First-principles data

Calculations on Mg<sub>2</sub>Ni<sub>2</sub>Ga<sub>3</sub> (space group C2/m) with r2SCAN meta-GGA yield a cell parameter a of 9.191 Å, a b of 3.892 Å, a c lattice constant of 6.494 Å, a density of 5.859 g cm⁻³, an average nearest-neighbour interatomic distance of 2.447 Å and a conventional unit cell angle β of 113.7 degrees.

Calculations on BaS (space group P6<sub>3</sub>/mmc) with HSE06 hybrid DFT yield a cell parameter a of 4.394 Å, a c lattice constant of 7.728 Å, a density of 4.353 g cm⁻³, an average nearest-neighbour interatomic distance of 3.189 Å, a shortest S–neighbor distance in the first coordination shell of 3.189 Å and a d<sub>max</sub> from S to its first coordination shell of 3.189 Å. When BaS (Fm-3m) is measured, the density is 4.25 g/cm³ (given as specific gravity).

Calculations on AlGa<sub>5</sub>N<sub>5</sub>As (space group P3m1) (at p = 6 GPa) with r2SCAN+rVV10 yield a cell parameter a of 3.243 Å, a c lattice constant of 16.30 Å, a density of 5.824 g cm⁻³, an average nearest-neighbour interatomic distance of 1.955 Å, a shortest Al–neighbor distance in the first coordination shell of 1.852 Å and a d<sub>max</sub> from Al to its first coordination shell of 1.852 Å.

Calculations on C<sub>4</sub>O<sub>2</sub>Se<sub>4</sub> (space group P2<sub>1</sub>/c) (biaxially strained by +1.5% in the (010) plane) with HSE06+D3 yield a cell parameter a of 4.258 Å, a b of 12.10 Å, a c lattice constant of 8.145 Å, a density of 3.150 g cm⁻³, an average nearest-neighbour interatomic distance of 1.500 Å and a shortest O–neighbor distance in the first coordination shell of 1.201 Å.

Calculations on UAs2 (space group Pnma) with GGA-PBEsol yield a cell parameter a of 7.011 Å, a b of 3.821 Å, a c lattice constant of 9.247 Å, a density of 10.40 g cm⁻³, an average nearest-neighbour interatomic distance of 2.764 Å and a shortest As–neighbor distance in the first coordination shell of 2.580 Å.

Calculations on Si7C (space group Pm) (at 5 GPa) with r2SCAN meta-GGA yield a cell parameter a of 5.960 Å, a b of 3.565 Å, a c lattice constant of 6.245 Å, a density of 2.611 g cm⁻³, an average nearest-neighbour interatomic distance of 2.109 Å and a shortest C–neighbor distance in the first coordination shell of 1.919 Å.

With HSE06 hybrid DFT, we obtain for Sr<sub>2</sub>OTe (space group P4/nmm) (at p = 4 GPa) a cell parameter a of 4.681 Å, a c lattice constant of 9.261 Å, a density of 5.219 g cm⁻³, an average nearest-neighbour interatomic distance of 2.607 Å, a shortest Sr–neighbor distance in the first coordination shell of 2.325 Å and a d<sub>max</sub> from Sr to its first coordination shell of 2.468 Å.

Calculations on WMo2S2Se2Te2 (space group P3m1) (P3m1 order with 0% unlike pairs) with r2SCAN+rVV10 yield a cell parameter a of 3.324 Å, a c lattice constant of 20.58 Å, a density of 7.190 g cm⁻³ and an average nearest-neighbour interatomic distance of 2.554 Å.

With r2SCAN meta-GGA, we obtain for Pt2AgAuGa4 (space group Pm) a cell parameter a of 5.859 Å, a b of 3.515 Å, a c lattice constant of 6.502 Å, a density of 12.08 g cm⁻³, an average nearest-neighbour interatomic distance of 2.535 Å and a conventional unit cell angle β of 90.15 degrees.

With r2SCAN meta-GGA, we obtain for Ca2TaO3 (space group Immm) a cell parameter a of 3.122 Å, a b of 4.608 Å, a c lattice constant of 10.26 Å, a density of 6.952 g cm⁻³, an average nearest-neighbour interatomic distance of 2.287 Å and a shortest Ca–neighbor distance in the first coordination shell of 2.302 Å.

Calculations on PdCu<sub>2</sub>Al<sub>3</sub> (space group P4/mmm) (biaxially strained by +1.6% in the (001) plane) with r2SCAN meta-GGA yield a cell parameter a of 3.099 Å, a c lattice constant of 8.476 Å, a density of 6.417 g cm⁻³, an average nearest-neighbour interatomic distance of 2.599 Å, a shortest Al–neighbor distance in the first coordination shell of 2.580 Å and a d<sub>max</sub> from Al to its first coordination shell of 3.099 Å.

With r2SCAN meta-GGA, we obtain for La<sub>6</sub>As<sub>2</sub>SbBi<sub>3</sub> (space group C2/m) (biaxially strained by +2% in the (010) plane) a cell parameter a of 20.40 Å, a b of 4.513 Å, a c lattice constant of 9.379 Å, a density of 6.850 g cm⁻³, an average nearest-neighbour interatomic distance of 3.216 Å and a shortest Bi–neighbor distance in the first coordination shell of 3.269 Å.

With HSE06 hybrid DFT, we obtain for Cs<sub>2</sub>SiF<sub>6</sub> (space group Fm-3m) a cell parameter a of 9.009 Å, a density of 3.706 g cm⁻³, an average nearest-neighbour interatomic distance of 2.039 Å, a shortest Si–neighbor distance in the first coordination shell of 1.697 Å and a d<sub>max</sub> from Si to its first coordination shell of 1.697 Å. In the lab, it shows a = 8.88 Å (K2PtCl6 type).

Calculations on Cr2Co3Ir3 (space group Fmmm) (+1.5% uniaxial strain along [100]) with GGA-PBEsol (remark: doubtful) yield a cell parameter a of 7.248 Å, a b of 7.288 Å, a c lattice constant of 7.315 Å, a density of 14.74 g cm⁻³, an average nearest-neighbour interatomic distance of 2.570 Å and a shortest Cr–neighbor distance in the first coordination shell of 2.570 Å.

With r2SCAN+rVV10, we obtain for WNb<sub>3</sub>S<sub>7</sub>Te (space group Pm) (at p = 1.5 GPa) a cell parameter a of 5.757 Å, a b of 3.329 Å, a c lattice constant of 12.31 Å, a density of 5.731 g cm⁻³, an average nearest-neighbour interatomic distance of 2.463 Å and a shortest S–neighbor distance in the first coordination shell of 2.396 Å.

Calculations on PbCd<sub>3</sub>Se<sub>2</sub>S<sub>2</sub> (space group P1) (ordered Cm structure with 64% unlike-atom pairs) with GGA-PBEsol yield a cell parameter a of 4.277 Å, a b of 7.044 Å, a c lattice constant of 7.857 Å, a density of 5.888 g cm⁻³ and an average nearest-neighbour interatomic distance of 2.573 Å.

With r2SCAN meta-GGA, we obtain for V8Ta (space group I4/mmm) a cell parameter a of 9.093 Å, a c lattice constant of 3.023 Å, a density of 7.821 g cm⁻³ and an average nearest-neighbour interatomic distance of 2.534 Å.

Calculations on antifluorite Mg<sub>2</sub>Si with r2SCAN meta-GGA yield a cell parameter a of 6.328 Å, a density of 2.011 g cm⁻³ and an average nearest-neighbour interatomic distance of 2.740 Å. When it is measured, a = 6.39 Å (fluorite, X-ray powder diffraction) and the density is 1.99 g/cm³ (300 K).

Calculations on Ba<sub>3</sub>Sr<sub>2</sub>V<sub>5</sub>O<sub>14</sub> (space group P1) with PBE+U yield a cell parameter a of 5.800 Å, a b of 5.808 Å and a c lattice constant of 11.95 Å.

With r2SCAN meta-GGA, we obtain for AgCuHgGeSe<sub>4</sub> (space group C2) a cell parameter a of 8.375 Å, a b of 11.33 Å, a c lattice constant of 5.923 Å, a density of 6.356 g cm⁻³ and an average nearest-neighbour interatomic distance of 2.467 Å.

With GGA-PBEsol, we obtain for anatase TiO<sub>2</sub> (biaxially strained by -2% in the (001) plane) a cell parameter a of 3.698 Å, a c lattice constant of 9.882 Å, a density of 3.926 g cm⁻³, an average nearest-neighbour interatomic distance of 1.906 Å, a shortest Ti–neighbor distance in the first coordination shell of 1.906 Å and a d<sub>max</sub> from Ti to its first coordination shell of 2.009 Å. Experimentally, unstrained TiO2 (anatase, I41/amd) has a = 3.784, c = 9.507 Å and a density of 3.894 g/cm³ (298 K).

Calculations on Au<sub>2</sub>Pb<sub>5</sub> (space group R-3m) with r2SCAN meta-GGA yield a cell parameter a of 4.753 Å, a c lattice constant of 31.36 Å, a density of 11.61 g cm⁻³, an average nearest-neighbour interatomic distance of 2.987 Å, a shortest Pb–neighbor distance in the first coordination shell of 2.931 Å and a d<sub>max</sub> from Pb to its first coordination shell of 3.588 Å.

With r2SCAN meta-GGA, we obtain for IrF4 (space group Fdd2) (-0.5% biaxial strain in the (100) plane) a cell parameter a of 9.293 Å, a b of 9.684 Å, a c lattice constant of 5.638 Å, a density of 7.023 g cm⁻³, an average nearest-neighbour interatomic distance of 1.926 Å and a shortest Ir–neighbor distance in the first coordination shell of 1.873 Å. Measurements on IrF4 (Fdd2) find a = 9.64 Å (296 K, X-ray powder diffraction, on the paper's own axes).

With r2SCAN+D3(BJ), we obtain for CH7N7O4 (space group Pc) (at 4 GPa) a cell parameter a of 3.178 Å, a b of 6.951 Å, a c lattice constant of 13.47 Å, a density of 2.045 g cm⁻³, an average nearest-neighbour interatomic distance of 1.114 Å and a shortest H–neighbor distance in the first coordination shell of 1.005 Å. Experimentally, CH7N7O4 (Pc) has a = 3.599 Å (single crystal, 293 K, single-crystal X-ray diffraction, on the paper's own axes).